First-principles data

At the r²SCAN+D3(BJ) level, ordered W₀.₅Mo₀.₅SSe in Cm shows a unit cell dimension a of 12.77 Å, a length of lattice vector b of 3.235 Å and a c-axis length of 5.605 Å.
According to PBEsol, a Cd_In center (site 1 of 2) in ordered In₀.₄Ga₀.₆As in Cm (1 in 6) has a unit cell dimension a of 7.126 Å, a length of lattice vector b of 4.124 Å, a c-axis length of 17.04 Å, a ⟨d⟩ from the doped site to its 4 NNs of 2.571 Å and a change in cell volume per atom of -0.581 %.
At the r2SCAN level, W₃Ta₂Ge₂Si₈ in Fmm2 shows a unit cell dimension a of 4.609 Å, a length of lattice vector b of 23.04 Å and a c-axis length of 7.995 Å.
According to PBEsol, Li substituting for Cd (site 4 of 6) in Cd6S5Te in P3m1 (16.7% Li) has a unit cell dimension a of 4.123 Å.
At the PBEsol level, Hf substituting for Ta in Li5TaO5 in C2/m (1 in 6) shows a unit cell dimension a of 9.707 Å, a length of lattice vector b of 4.014 Å, a c-axis length of 5.798 Å, a ⟨d⟩ from the doped site to its 6 NNs of 2.056 Å and a change in cell volume per atom of 0.768 %.
According to rev-vdW-DF2, a Sb_Se center (site 4 of 4) in ordered Hf₀.₅Zr₀.₅Se₂ in P3̄m1 (12.5% Sb) has a unit cell dimension a of 3.712 Å, a c-axis length of 25.29 Å, a ⟨d⟩ from the doped site to its 3 NNs of 3.035 Å and a change in cell volume per atom of 0.607 %.
At the PBE+D3(BJ) level, MoTaS2Se2 in P-6m2 shows a unit cell dimension a of 3.289 Å and a c-axis length of 12.31 Å.
According to r2SCAN, Sn substituting for Ta (site 2 of 2) in Ta3NbC4 in Cmmm (1 in 12) has a unit cell dimension a of 6.348 Å, a length of lattice vector b of 8.970 Å, a c-axis length of 3.167 Å, a ⟨d⟩ from the doped site to its 6 NNs of 2.254 Å and a change in cell volume per atom of 1.141 %.
According to PBEsol, a Sn_In center in ordered In₀.₅Ga₀.₅N in R3m (1 in 7) has a unit cell dimension a of 3.358 Å, a c-axis length of 16.56 Å, a ⟨d⟩ from the doped site to its 4 NNs of 2.070 Å and a change in cell volume per atom of 0.567 %.
At the PBEsol level, Cr₂BaAs₂ in I4/mmm (remark: not the ground state) shows a unit cell dimension a of 3.954 Å and a c-axis length of 13.06 Å. In experiments on it, a = 3.963, c = 13.6 Å (tetragonal ThCr2Si2 type, literature experimental lattice parameter).
According to PBEsol, GaAlAs2 in P3m1 has a unit cell dimension a of 3.999 Å and a c-axis length of 19.77 Å.
At the PBEsol level, Pd₃Ti₅Si₈ in Pm shows a unit cell dimension a of 6.330 Å, a length of lattice vector b of 3.723 Å and a c-axis length of 9.819 Å.
At the PBEsol level, a Si_Ga center in ordered Ga₀.₅Al₁.₅O₃ in R3 (1 in 4) shows a unit cell dimension a of 4.840 Å, a c-axis length of 13.13 Å, a ⟨d⟩ from the doped site to its 6 NNs of 1.847 Å and a change in cell volume per atom of 0.418 %.
At the PBE level, AlTa₃C₂ in P6₃/mmc shows a unit cell dimension a of 3.102 Å and a c-axis length of 19.29 Å. Experimentally, it has a = 3.09, c = 19.135 Å (293 K, diffraction).
At the r2SCAN level, a Bi_Ge center in GeSb₂Te₄ in R3̄m (1 in 4) shows a unit cell dimension a of 4.348 Å, a c-axis length of 39.20 Å, a ⟨d⟩ from the doped site to its 6 NNs of 3.123 Å and a change in cell volume per atom of 2.353 %.
At the PBE level, Al substituting for Zn (site 3 of 6) in MgZn3O4 in P3m1 (16.7% Al) shows a unit cell dimension a of 3.265 Å, a c-axis length of 21.86 Å, a ⟨d⟩ from the doped site to its 4 NNs of 1.882 Å and a change in cell volume per atom of 2.178 %.